Ga3NiRu2 (P-3m1, trigonal) was studied in DFT (PBE), where its electronic density of states near the Fermi level (within about 0.4 eV) equals 0.278 states/eV per atom.
Within HSE06 hybrid DFT, CuAu-ordered AlGaN2 (P-4m2, tetragonal) is found to have a calculated smallest direct gap of 4.183 eV.
zinc-blende ZnSe was studied in DFT (PBEsol), where its volume per atom equals 22 A^3/atom. In experiments on ZnSe (F-43m), the volume is 22.76 Å³/atom (diffraction).
CdMg2N2 (P-3m1, trigonal) was studied in DFT (PBE), where its hole conductivity effective mass (directional harmonic mean) equals 1.349 mₑ.
Within DFT (PBE), hcp osmium is found to have an elastic-constant Debye temperature TD of 466.1 K. As measured, Os (P63/mmc) has a Debye temperature of 500 K (0 K).
Within r2SCAN meta-GGA, GaBP2 (P3m1) is found to have a hole conductivity effective mass (directional harmonic mean) of 0.320 mₑ.
dibarium nitride (R-3m, rhombohedral) (-1.2% (0001) biaxial strain) was studied in DFT (PBEsol), where its volume per atom equals 33 A^3/atom. In experiments on unstrained Ba2N (R-3m), the volume is 35.03 Å³/atom (293 K, diffraction).
Within r2SCAN meta-GGA, Rb (Im-3m) (+1.6% biaxial strain in the (001) plane, other dimensions held) is found to have a basal-plane ρe-ph at room temperature of 5.933 micro-ohm cm, a ρph(300 K) along c of 5.952 micro-ohm cm, a total EPC strength λ of 0.110 and an electron mean free path at room temperature of 45.82 nm. Measurements on unstrained Rb (Im-3m) find a resistivity of 12 μΩ cm (291 K). Measurements on unstrained Rb (bcc, Im-3m) find a resistivity of 12.5 μΩ cm (293 K).
rock-salt BaTe (Fm-3m) (at 2 GPa) was studied in DFT (PBEsol), where its ν (Hill average) equals 0.294, its longitudinal sound velocity vl (polycrystalline) equals 3.473 km s⁻¹, its S-wave velocity of the polycrystalline material equals 1.875 km s⁻¹ and its elastic-constant Debye temperature TD equals 182.7 K.
Within DFT (PBEsol), Al2InNP2 (P3m1, trigonal) is found to have a Voigt–Reuss–Hill shear modulus of 45.13 GPa, an E_Hill of 117.0 GPa, an elastic constant C11 of 165.8 GPa, an elastic constant C12 of 62.44 GPa, an elastic constant C13 of 54.11 GPa and an elastic constant C33 of 192.6 GPa.
Within DFT-LDA, LiBaAs (P63/mmc) is found to have a volume per atom of 26 A^3/atom.
auricupride (AuCu3) was studied in SCAN, where its volume per atom equals 13 A^3/atom. When it is measured, the volume is 13.08 Å³/atom (diffraction).